First-principles data

Within DFT (PBE), rhombohedral Sb [R-3m, no. 166] (+2% strain applied along the [11-20] axis) is found to have a calculated energy gap of 0.00 eV. As measured, unstrained Sb (amorphous) has a band gap of 0.1 eV.
Within GW (G0W0 from LDA), SnO [Pmn21, no. 31] is found to have a calculated energy gap of 2.27 eV. When SnO (P4/nmm) is measured, the band gap is 0.7 eV (indirect, approximate).
Within HSEsol, NaLiSe2 [P63/mmc, no. 194] is found to have a calculated energy gap of 1.26 eV.
Within MS2, BiSb [Fm-3m, no. 225] is found to have a calculated energy gap of 0.00 eV.
Within r2SCAN+rVV10, SnGeO2 [P4mm] is found to have a calculated energy gap of 0.70 eV.
hexagonal LuFeO3 [P63cm, no. 185] (-2.4% strain applied along the [0001] axis) was studied in DFT (PBE), where its calculated energy gap equals 0.00 eV. In the lab, LuFeO3 (hexagonal, P63cm) shows a band gap of 2.0 eV (film, optical transmittance).
cubic antiperovskite Na3OCl was studied in PBEsol+D3(BJ), where its calculated energy gap equals 2.23 eV.
GeSi7C8 [P3m1, no. 156] was studied in GLLB-SC, where its calculated energy gap equals 2.70 eV.
FeCoGa2 [P4/mmm, no. 123] (-1.2% strain applied along the [110] axis) was studied in DFT (PBE), where its calculated energy gap equals 0.00 eV.
Ga4PAs3 [Amm2, no. 38] (under biaxial strain of -3% in the (001) plane) was studied in DFT-LDA, where its calculated energy gap equals 0.70 eV. When Ga4PAs3 (alloy, F-43m) is measured, the band gap is 1.72 eV (film, photoluminescence).
W3MoSe4Te4 [Pmm2, no. 25] (under biaxial strain of +1.5% in the (010) plane) was studied in PBE+D3(BJ), where its calculated energy gap equals 0.66 eV.
Within DFT (PBEsol), W4Mo3 [C2/m] (+0.75% uniaxial strain along [001]) is found to have a calculated energy gap of 0.00 eV.